Calculated properties

1. rhombohedral Y4PdCu2Zn in R-3m: DFT-PBEsol (remark: without LO-TO splitting) highest phonon wavenumber at q = 0 (without LO–TO splitting) 167 cm^-1
2. hexagonal Ni3In in P63/mmc: hybrid DFT (HSE06) magnetic moment 0.43 Bohr magnetons per atom
3. monoclinic LuTaSe4 in P2/c: DFT (r2SCAN) average distance from the Se site to the atoms in its nearest-neighbour shell 2.527 angstrom
4. hexagonal Mg2ZnAl in P63/mmc: HSE12 calculated bandgap 0.00 eV
5. tetragonal SmAgAuGa2 in P4/nmm: SevenNet-0 (machine-learned potential) (remark: without LO-TO splitting) highest phonon wavenumber at q = 0 (without LO–TO splitting) 227 cm^-1
6. Ag8Al in I4/mmm: PET-OMAD-S (machine-learned potential) wavenumber of the lowest-lying optical phonon at the Brillouin zone centre (negative if imaginary) 88.37 cm^-1
7. monoclinic PbTiGeO5 in C2/c: DFT (r2SCAN) E_onset (α = 10 μm⁻¹) 3.101 eV, reflectance R at λ = 589 nm 18.16 %, index of refraction at 589 nm 2.485, optical extinction coefficient at a wavelength of 589 nm 0.000, index of refraction at 193 nm 2.161, optical extinction coefficient at a wavelength of 193 nm 1.121
8. Ir3Sn4 in C2/m: DFT (LDA) electronic DOS in a window of about ±0.2 eV centered on the Fermi energy 0.551 states/eV per atom
9. tetragonal In7NP6 in I-4m2: PET-MAD-S 1.6+D3(BJ) (machine-learned potential) wavenumber of the lowest-lying optical phonon at the Brillouin zone centre (negative if imaginary) 42.90 cm^-1
10. rhombohedral CdCr2VO6 in R3, R3 ordered phase, 100% dissimilar pairs: PET-OMat-S (machine-learned potential) mean atomic volume 11.1 A^3/atom
11. monoclinic Ni5Ge in C2/m, +1% isotropic strain within the (100) plane: PBEsol+DMFT highest long-lived on-site d-electron moment in the paramagnetic (PM) phase 0.212 μB, largest instantaneous d-shell magnetic moment 1.023 μB, quasiparticle mass enhancement factor m*/m_b 1.807
12. parawollastonite-type CdSiO3, uniaxial [010] strain of -1%: HSEsol (remark: doubtful) harmonic mean of the directional hole effective masses 5.653 m0
13. FeAl5 in P-62m: HSEsol maximum spin magnetic moment on a single atom 2.448 μB
14. HgI in I4/mmm, -3% biaxial strain in the (001) plane: evGW0@r2SCAN calculated bandgap 2.67 eV; vs measured: HgI (I4/mmm): band gap = 2.37 eV (at 300 K, by optical absorption, on a single crystal)
15. SC16 GaAs, uniaxial [110] strain of +2%: hybrid DFT (HSE06) mean atomic volume 21.4 A^3/atom; vs measured: unstrained GaAs (F-43m): volume = 22.59 Å³/atom (diffraction)
16. trigonal S in P3221: GLLB-SC harmonic mean of the directional hole effective masses 1.844 m0
17. orthorhombic Nb3Co4Ge4 in Immm, constrained to the Hf3Co4Ge4 lattice: DFT (r2SCAN) electronic DOS in a window of about ±0.4 eV centered on the Fermi energy 0.682 states/eV per atom, Voigt–Reuss–Hill shear modulus 83.46 GPa, VRH-averaged elastic modulus E 213.8 GPa, Hill-averaged Poisson ratio 0.281, speed of sound (longitudinal, polycrystalline) 5.716 km/s, transverse wave speed c_T in a polycrystalline solid 3.154 km/s
18. trigonal Ta2VSnSe8 in P3m1, uniaxial [11-20] strain of -1%: hybrid DFT (HSE06) magnetic moment 0.11 Bohr magnetons per atom
19. monoclinic C2H2N4O12 in P21/c, -1.2% isotropic strain within the (010) plane: PET-OMat-S+D3(BJ) (machine-learned potential) mean atomic volume 11.9 A^3/atom; vs measured: unstrained C2H2N4O12 (P21/c): volume = 11.43 Å³/atom (173 K, diffraction)
20. tetragonal Ta5Rh4Co in P4/mmm: PET-OMat-S (machine-learned potential) Voigt–Reuss–Hill shear modulus 66.44 GPa, VRH-averaged elastic modulus E 181.3 GPa, elastic stiffness c11 323.1 GPa, elastic stiffness c12 144.6 GPa, elastic stiffness c13 184.3 GPa, elastic stiffness c33 335.3 GPa
21. GaB3N2P2, 2D form, uniaxial strain of -2% in the sheet plane, transverse to the shortest primitive vector: vdW-DF3-opt2 (remark: doubtful: the cell may not be fully relaxed) calculated bandgap 1.65 eV
22. tetragonal PdAu6Sn in I4/mmm, constrained to the PdAu6Ga lattice: DFT (r2SCAN) B_0 184 GPa
23. orthorhombic HfNi3 in Pmmn: DFT-PBEsol ΔH_f -0.48 eV per atom; vs measured: HfNi3 (P63/mmc): formation enthalpy = -200 kJ/mol
24. Ca4NiCo3 in Pmm2: DFT-PBEsol magnetic moment 0.32 Bohr magnetons per atom
25. hexagonal GdCuGe in P63/mmc: PET-OMat-S (machine-learned potential) B_0 81 GPa
26. cubic CoNi3Se4 in P-43m, -0.5% isotropic strain within the (110) plane: DFT-PBEsol magnetic moment 0.17 Bohr magnetons per atom
27. CoRu2Sb in Fm-3m: v2-sregTM calculated bandgap 0.00 eV
28. orthorhombic Ca3YNP2 in Immm, under uniaxial strain of +1.5% in the [001] direction, other dimensions fixed: DFT (r2SCAN) conduction-band effective mass 0.30 m0
29. monoclinic MgSn2Br6 in C2/m: hybrid DFT (HSE06) calculated minimum direct band gap 3.654 eV, harmonic mean of the directional hole effective masses 1.078 m0
30. wurtzite MgTe, +5.4% [1-100]/[11-20] shear strain: hybrid DFT (HSE06) calculated bandgap 3.18 eV; vs measured: unstrained MgTe (β, wurtzite, P63mc): band gap = 3.49 eV (direct)
31. C4H12CuN2O4 in P21/c, at 0.5 GPa: rVV10 (remark: doubtful: two programs disagree under rVV10) harmonic mean of the directional hole effective masses 5.274 m0
32. orthorhombic TaMnRhPt in Pmmm, 120° spin spiral: DFT (LDA) maximum spin magnetic moment on a single atom 1.849 μB